DFT results

crystal, symmetry, case, experiment, method, remark, result
In3Al5N8, "Pm, no. 6", -, -, HSE06, -, calculated Eg 2.8 eV
Zn2HgS2Se, "Cm, no. 8", -, -, PBEsol+D3(BJ), -, harmonic mean of the directional hole effective masses 0.234 m_0
cadmoselite (CdSe), -, -, electron mass 0.13 m_e (at Γ), PBEsol, -, electron effective mass 0.05 m_0
SbCoO3, "P4mm, no. 99", at p = 6 GPa, -, PET-OMAD-S (machine-learned potential), -, volume 10 Å3/atom
perovskite BaSnO3, -, under uniaxial strain of -0.5% in the [001] direction, -, PET-OMat-S (machine-learned potential), -, strain energy per atom 0.248 meV per atom; uniaxial stress σ (positive in tension) -1.084 GPa
ZrPdCo2Si4, "Pm, no. 6", at p = 8 GPa, -, PET-MAD-S 1.6 (machine-learned potential), -, volume 13 Å3/atom
Hf2MoCN2, P3m1, -, -, LAK, -, density of states within about 0.2 eV of the Fermi energy 0.350 states/eV per atom
HfZr3O8, "Pmm2, no. 25", (001)-plane biaxial strain: -2%, -, MACE-MPA-0+D3(BJ) (machine-learned potential), -, strain energy per atom 15.86 meV per atom; average in-plane stress (tensile positive) -11.39 GPa
Ti2W2CoCu3, "I4mm, no. 107", -, -, EAM (force field), doubtful: it relaxed to a cell whose proportions differ from the given one's by over 8%; without LO-TO splitting, highest phonon wavenumber at q = 0 (without LO–TO splitting) 279 cm^-1
Co2Au2In3Al3, "Pm, no. 6", (001)-plane biaxial strain: +2.4%, -, PBE, -, strain perpendicular to the (001) plane -2.628 %
NiCuIn, "P63/mmc, no. 194", -, -, PET-OMat-S (machine-learned potential), -, enthalpy of formation 0.0 eV/atom
Mo3ReS8, "Imm2, no. 44", (010)-plane biaxial strain: -1%, -, vdW-DF, -, volume 20 Å3/atom
Mg2SiO4, "Fd-3m, no. 227", (001)-plane biaxial strain: -2%, -, PBEsol, doubtful, harmonic mean of the directional hole effective masses 5.179 m_0
Ba2SrTi3O9, "Amm2, no. 38", (001)-plane biaxial strain: -1.2%, -, PBEsol, -, strain energy per atom 4.288 meV per atom; average in-plane stress (tensile positive) -4.550 GPa
wurtzite ZnTe, "P63mc, no. 186", (0001)-plane biaxial strain: -1.5%, unstrained ZnTe (P63mc): volume 27.59 Å³/atom (diffraction), bond-order (force field), -, volume 27 Å3/atom
chalcopyrite CuAlSe2, "I-42d, no. 122", -, "electronic permittivity 6.3 (chalcopyrite, from refractive index squared), refractive index 2.6 (chalcopyrite)", PBEsol, doubtful, ⟨ε∞⟩ 8.315; isotropically averaged refractive index n(λ → ∞) 2.884
Fe5ZnO8, F-43m, +1.2% uniaxial strain along [110], -, PBE, -, spin polarization ratio near the Fermi energy -41.91 %; max. atomic spin moment ms 3.820 Bohr magnetons; strain energy per atom 0.720 meV per atom; uniaxial stress σ (positive in tension) 1.915 GPa
K2TaNbO6, P4/mmm, -, KTa0.5Nb0.5O3 (alloy): band gap 3.6 eV, HSE06@PBE, -, calculated Eg 3.5 eV
Sr3HfTi2O9, P4/mmm, -1% biaxial strain in the (001) plane, -, PBE, -, volume 13 Å3/atom
In4Al2P3Sb3, P3m1, +0.75% uniaxial strain along [0001], -, r2SCAN, -, strain energy per atom 0.569 meV per atom; uniaxial stress σ (positive in tension) 0.786 GPa
NaLaZr2O6, "Imm2, no. 44", (001)-plane biaxial strain: +3.6%, -, SevenNet-0 (machine-learned potential), -, volume 15 Å3/atom
TaVC, "P-3m1, no. 164", -, -, SCAN, -, enthalpy of formation -0.5 eV/atom
LiNbS2, "P-6m2, no. 187", (0001)-plane biaxial strain: -1.5%, -, PBEsol, -, strain perpendicular to the (0001) plane 0.938 %
In2ScAl2N5, R3m, -, -, LDA, -, calculated Eg 1.3 eV
Al8P7As, "R3m, no. 160", "(0001) biaxial strain, ε∥ = +1.5%, ε⊥ = 0", -, PET-OMAD-S (machine-learned potential), -, strain energy per atom 5.662 meV per atom; average in-plane stress (tensile positive) 2.818 GPa
PbSrZrSnO6, "F-43m, no. 216", -, -, r²SCAN+rVV10, -, calculated lowest direct bandgap 3.816 eV
RbAgCl2, "P4/mmm, no. 123", -, -, PBEsol, without LO-TO splitting, highest phonon wavenumber at q = 0 (without LO–TO splitting) 233 cm^-1
MnO, R-3m, -1% uniaxial strain along [11-20], unstrained MnO (Fm-3m): volume 10.98 Å³/atom (diffraction), PBEsol, -, volume 10 Å3/atom
TaNbVN3, "P3m1, no. 156", at p = 6 GPa, -, SevenNet-l3i5 (machine-learned potential), -, volume 10 Å3/atom
LiF, Fm-3m, -, band gap 13.6 eV (direct), GW (G0W0 from PBE), -, calculated lowest direct bandgap 13.73 eV
PbGe2SnTe5, "P3m1, no. 156", -, -, rev-vdW-DF2, -, density of states within about 0.2 eV of the Fermi energy 0.517 states/eV per atom
TiAlAs, Fdd2, -, -, optB88-vdW, -, density of states within about 0.2 eV of the Fermi energy 0.353 states/eV per atom